Calculated properties

PBE+D3(BJ) gives TaMoAs2I2 in Cm a formation energy per atom of -0.18 eV per atom.
PBE+D3(BJ) predicts that InAlPAs in R3m (remark: doubtful: it includes the strain energy of another functional's geometry) has a formation energy per atom of -0.28 eV per atom.
DFT-PBE predicts that Y2Zr2O7 in Fd-3m (remark: doubtful) has a formation energy per atom of -3.50 eV per atom. Measurements on Y2Zr2O7 (Fm-3m) find a formation enthalpy of -985.18 kcal/mol (298 K).
PW91 gives PtPdGeSi in Pmn21 (remark: doubtful: it includes the strain energy of another functional's geometry) a formation energy per atom of -0.52 eV per atom.
DFT-r2SCAN predicts that Cd2TiSnO6 in R3 has a formation energy per atom of -2.10 eV per atom.
DFT (LDA) predicts that Sn3Pb3Ge6Si8 in Pm (remark: doubtful: it includes the strain energy of another functional's geometry) has a formation energy per atom of 0.23 eV per atom.
PET-OMat-S (machine-learned potential) predicts that CoNiGeSi in P21 has a formation energy per atom of -0.33 eV per atom.
MACE-MPA-0 (machine-learned potential) gives Gd2Bi4O8ICl in I4/mmm a formation energy per atom of -2.12 eV per atom.
PW91 predicts that NiAs-type VP (remark: doubtful: it includes the strain energy of another functional's geometry) has a formation energy per atom of -0.82 eV per atom. Experiment gives it a formation enthalpy of -255.2 kJ/mol (298 K, relative to red phosphorus).
r2SCAN+D3(BJ) predicts that Mg2SiO4 in Fd-3m (remark: doubtful: it includes the strain energy of another functional's geometry) has a formation energy per atom of -3.04 eV per atom. When it is measured, the formation enthalpy is -2130 kJ/mol (298.15 K).
PET-MAD-S 1.6+D3(BJ) (machine-learned potential) predicts that ordered Ba0.5Sr0.5Si2 in C2221 has a formation energy per atom of -0.45 eV per atom.
AM05 predicts that BeZn3O4 in Cm (remark: doubtful: it includes the strain energy of another functional's geometry) has a formation energy per atom of -1.76 eV per atom.
r2SCAN+D3(BJ) predicts that CdSiS3 in P3m1 (remark: doubtful: it includes the strain energy of another functional's geometry) has a formation energy per atom of -0.42 eV per atom.
PET-MAD-S 1.6 (machine-learned potential) predicts that PbSiGe18 in Pm has a formation energy per atom of 0.05 eV per atom.
DFT-PBEsol predicts that Mn2InB2 in Cmmm has a formation energy per atom of -0.24 eV per atom.
vdW-DF-cx gives Sr2Pd3AuGe4 in C222 (remark: doubtful: it includes the strain energy of another functional's geometry) a formation energy per atom of -0.69 eV per atom.
MACE-MPA-0+D3(BJ) (machine-learned potential) predicts that Bi2Sb6SeS5Te6 in Pm has a formation energy per atom of -0.26 eV per atom.
MACE-MPA-0 (machine-learned potential) gives Cd2ZnO3 in C2/m a formation energy per atom of -1.21 eV per atom.
RPBE gives IrSbS in Pmn21 (remark: doubtful: it includes the strain energy of another functional's geometry) a formation energy per atom of -0.26 eV per atom.
DFT-PBE gives Co2RhIr in Pmm2 a formation energy per atom of 0.03 eV per atom.
rev-vdW-DF2 predicts that a sheet of WMo2S3Se3 in Cm (number of layers: 1) (remark: doubtful: it includes the strain energy of another functional's geometry) has a formation energy per atom of -0.75 eV per atom.
PBE+D3(BJ) predicts that LaYTe6 in Amm2 has a formation energy per atom of -1.03 eV per atom.
PET-OMat-S (machine-learned potential) gives Mn2Fe2Ni7Pt5 in I-42m a formation energy per atom of -0.22 eV per atom.
MACE-MPA-0 (machine-learned potential) gives ordered Ge0.5Si0.5O2 in Cmmm a formation energy per atom of -2.27 eV per atom.